Calculated properties

Compound; Symmetry; Case; Theory; Result; lab value
ScAgSe2; P-3m1; -; PET-OMAD-S (machine-learned potential); mean atomic volume 20.8 A^3/atom; -
trigonal Hf2NbC2N; P3m1, no. 156; -; DFT (r2SCAN); mean atomic volume 11.8 A^3/atom; -
Li3Ga2; R-3m; -; DFT (r2SCAN); "phonon-induced electrical resistivity parallel to the basal plane at 300 K 11.18 μΩ·cm; 300 K lattice-scattering resistivity along c 15.23 μΩ·cm; electron-phonon coupling constant λ 0.367; mean free path of electrons at 300 K 12.93 nm"; -
CsCl-type IrAl; -; -; DFT (r2SCAN); electrical resistivity at 300 K 3.3 μΩ·cm; -
CsCl-type PdCa; Pm-3m; -; DFT-PBEsol; "Voigt-Reuss-Hill Poisson ratio ν_VRH 0.350; polycrystalline longitudinal elastic wave velocity vl 3.953 km s⁻¹; transverse wave speed cT in a polycrystalline solid 1.898 km s⁻¹; elastic Debye temperature θD 230.6 K"; -
tetragonal NiZn3; P4/mmm, no. 123; on the lattice of NiCu3; DFT-PBEsol; ρλ figure of merit for c-axis transport 6.122 10⁻¹⁶ Ω m²; -
rock-salt LaS; Fm-3m; +3% biaxial strain in the (001) plane; PBE+D3(BJ); mean atomic volume 25.9 A^3/atom; unstrained LaS (Fm-3m): volume 25.08 Å³/atom (diffraction)
tetragonal NaAlGa; P4/nmm, no. 129; -; revPBE+D3(BJ); density of states within about 0.2 eV of the Fermi energy 0.377 states/eV per atom; -